A neutral Sb-on-Ga antisite in GaSb (space group I-4m2) (32-atom cell) was studied in r²SCAN, where its DOS near EF (about ±0.4 eV) equals 0.382 states/eV per atom.
NbNO (110) (space group I41md) (t_film = 8.4 Å) was studied in LAK, where its computed energy gap equals 2.2 eV. In experiments on NbNO (P21/c), the band gap is 2.1 eV (film).
Hf3S4Se2 (space group Cm) was studied in MACE-MPA-0+D3(BJ) (machine-learned potential), where its B0 equals 39 GPa.
NbTaAsP (010) (space group Imm2) (t_film = 5.1 Å) was studied in PET-OMAD-S (machine-learned potential), where its E_surf equals 2.7 J/m^2.
Within r2SCAN+D3(BJ), In2Al2SSe3 (space group P3m1) is found to have an atomic volume of 26 Å3/atom.
Zn3MgS4 (11-20) (space group P3m1) (t_film = 9.6 Å) was studied in PBE+D3(BJ), where its computed energy gap equals 2.8 eV. In experiments on Zn0.75Mg0.25S (alloy, P63mc), the band gap is 3.95 eV (film, 300 K, optical transmission).
Within r2SCAN+rVV10, WNbS2Se2 (space group Pmm2) (remark: doubtful: it includes the strain energy of another functional's geometry) is found to have a formation energy per atom of -0.9 eV per atom.
Within PET-MAD-S 1.6 (machine-learned potential), CdMg5 (space group P-62m) is found to have a formation energy per atom of 0.0 eV per atom.